DFT results

Compound	Space group	System	experiment	Functional	Remark	top zone-centre optical mode [1/cm]
cubic titania	Fd3̄m, #227	-	TiO2 (rutile, P42/mnm): highest zone-centre phonon = 24.78 THz, or 826.6 cm⁻¹ (B2g mode, Raman scattering)	DFT-PBE	without LO-TO splitting	969
rhombohedral Hf₂Nb₂C₃N	R3m, #160	-	-	PET-MAD-S 1.6 (machine-learned potential)	without LO-TO splitting	663
high quartz (silicon dioxide)	-	-	SiO2 (rutile (stishovite), P42/mnm): highest zone-centre phonon = 967 cm⁻¹ (Raman scattering)	DFT-PBEsol	without LO-TO splitting	1179
tetragonal TiWCu₂	P4mm, #99	-	-	EAM (force field)	doubtful: it relaxed to a cell whose proportions differ from the given one's by over 8%; without LO-TO splitting	260
gamma-CuBr	F-43m	+2% uniaxial strain along [111], other dimensions held	unstrained CuBr (F-43m): highest zone-centre phonon = 135 cm⁻¹ (77 K, inelastic neutron scattering)	DFT-PBEsol	without LO-TO splitting	140
orthorhombic InV₂CoH₆	Amm2, #38	-	-	PET-OMat-S (machine-learned potential)	without LO-TO splitting	1704
cubic tungsten(VI) oxide	-	-1% uniaxial strain along [001]	-	DFT-PBE	without LO-TO splitting	581
tetragonal Ba₂HfPbO₆	P4/mmm, #123	+1% biaxial strain in the (001) plane	-	PET-MAD-S 1.6+D3(BJ) (machine-learned potential)	without LO-TO splitting	719